First-principles data

Within PBE0, Co3F8 (P-1) is found to have a band gap by PBE0 of 2.98 eV. N2S3O (P1, triclinic) was studied in PBE0, where its band gap by PBE0 equals 3.34 eV. Within PBE0, zinc-blende CuCl (F-43m) is found to have a band gap by PBE0 of 3.15 eV. Experiment gives it a band gap of 3.5 eV (direct, approximate). Within PBE0, cobalt(II) aluminate spinel is found to have a band gap by PBE0 of 5.70 eV. In experiments on CoAl2O4 (Fd-3m), the band gap is 3.9 eV (powder, nanostructure, diffuse reflectance). Within PBE0, orthorhombic CsCu5S3 is found to have a band gap by PBE0 of 1.83 eV. As measured, it has a band gap of 1.41 eV (UV-vis diffuse reflectance).